Simulation summary

r²SCAN+rVV10 run on HfZr2Se6 (P-3m1), neutral zirconium monovacancy, supercell size: 36 atoms, reference: pure elements (remark: doubtful: it includes the strain energy of another functional's geometry) finished: formation energy = 7.90 eV
LDA run on Mg2Ni(101) slab (I4/mcm), 9.9 Å thick layer finished: work function = 3.95 eV
PBE0@PBE run on SnSiO4(010) slab (P21212), 9.8 Å thick layer finished: ionization potential = 8.81 eV
PBEsol run on hexagonal close-packed Re finished: density of states within about 0.4 eV of the Fermi level = 0.828 states/eV per atom
SevenNet-l3i5 (machine-learned potential) run on ScAlO3 (R3c) finished: bulk modulus = 185 GPa [experiment: ScAlO3 (orthorhombic perovskite, Pnma): bulk modulus 218 GPa (298 K)]
LDA run on Nb2Se3(010) slab (P21/m), 5.2 Å thick layer finished: ionization potential = 5.02 eV
PBEsol run on Mg3CdSSeTe2 (Pmm2) finished: formation energy = -0.88 eV/atom
PBEsol run on Zn5S3Te2 (C2), (100) surface, 13.4 Å film finished: electron affinity = 4.26 eV
Stillinger-Weber (force field) run on Cd4Te3Se (P-43m) finished: volume = 32.3 Å³/atom
r2SCAN run on GeBiSbTe4 (Cm), two-dimensional (2D) nanosheet, 1-layer (remark: doubtful) finished: ionization potential = 5.34 eV
WC run on Nb4CN3 (Pm-3m) (remark: doubtful: it includes the strain energy of another functional's geometry) finished: energy of mixing from NbC and NbN in the Fm-3m structure = -1.106 meV/atom
PBEsol run on CdHgS2(11-20) slab (R3m), 6.2 Å thick layer finished: ionization potential = 5.69 eV
PBE run on NiFe(100) slab (C2/m), 16.5 Å thick layer finished: work function = 4.84 eV
PBEsol run on fluorite-type PtAl2(110) slab (Fm-3m), 10.4 Å thick layer finished: density of states within about 0.2 eV of the Fermi level = 0.450 states/eV per atom
PBEsol run on GaAl4, (001) thin film, slab thickness ca. 12 Å, Miller indices {311} referred to the underlying cubic lattice finished: work function = 4.13 eV
PBEsol run on ScInN2 (C2/m), neutral scandium monovacancy (site 1 of 2), 24-site supercell (remark: doubtful: the moment doesn't fit the electron count, so bands are partly filled on this k-mesh) finished: net spin moment of the cell = 1.609 μB, largest spin moment on one atom = 0.159 μB
PBE run on Ni2GeSi(100) slab (Pmn21), 6.7 Å thick layer finished: work function = 4.65 eV
LDA run on alpha-CuInSe2(110) slab, 4.1 Å thick layer (remark: doubtful: it includes the strain energy of another functional's geometry) finished: surface energy = 0.47 J/m2
vdW-DF-cx run on W2MoS6 (Cm), two-dimensional (2D) nanosheet, 3L (remark: doubtful) finished: ionization potential = 5.36 eV
HSE06@PBE run on rock-salt PbSe(001) slab (Fm-3m), 18.6 Å thick layer finished: ionization potential = 4.78 eV
SevenNet-l3i5 (machine-learned potential) run on HfZr3N4 (Pm-3m) finished: volume = 12.1 Å³/atom
PET-OMat-S (machine-learned potential) run on Ta3Al5 (Pmmm), neutral aluminum monovacancy (site 3 of 4), 32-site supercell, μ_Al at the Al-rich limit finished: formation energy = 1.36 eV
LDA run on ScInAlN3 (Cm) (remark: doubtful: it includes the strain energy of another functional's geometry) finished: formation energy = -1.25 eV/atom
LAK run on Pb4Sn2S4TeSe (C2) finished: volume = 30.9 Å³/atom
HSE06 run on SnSi3Ge4 (Pm) finished: calculated gap between filled and empty levels = 0.166 eV
HSEsol run on MgLu2S4 (I41/amd) finished: calculated widest gap near the Fermi level = 2.829 eV, calculated gap between filled and empty levels = 2.829 eV
PBE run on PdCo5 (P-6m2), iron on the cobalt site (site 3 of 3), 20% Fe doping finished: lattice constant a = 2.576 Å, lattice constant c = 12.44 Å, mean distance from the doped site to its 12 nearest neighbours = 2.599 Å, change in volume per atom = 1.569 %
LAK run on NaBiS2 (R-3m) finished: calculated smallest direct gap = 2.334 eV [experiment: NaBiS2 (alloy, Fm-3m): band gap 1.4 eV (nanostructure, optical absorption)]
PBEsol run on In4SbP3 (P-43m), neutral antimony monovacancy, 32-site supercell finished: mean outward shift of the defect site's first shell of neighbours = -0.387 Å, largest shift of a host atom = 0.387 Å
MACE-MPA-0 (machine-learned potential) run on ZrWSi (P31m), neutral zirconium-on-tungsten antisite defect, supercell size: 27 atoms, reference: pure elements finished: formation energy = -0.09 eV
PBE run on Cs2PtBr6, (110) film, about 8 Å thick (on the ordered crystal's own axes) finished: lattice constant a = 7.816 Å, lattice constant b = 11.05 Å, mean distance to the nearest neighbour = 2.774 Å, height between the outermost atoms = 7.187 Å
LDA run on HgZnS2 (P3m1), neutral Hg vacancy (site 3 of 3), 36-atom cell, from the pure elements (remark: doubtful: it includes the strain energy of another functional's geometry) finished: formation energy = 2.91 eV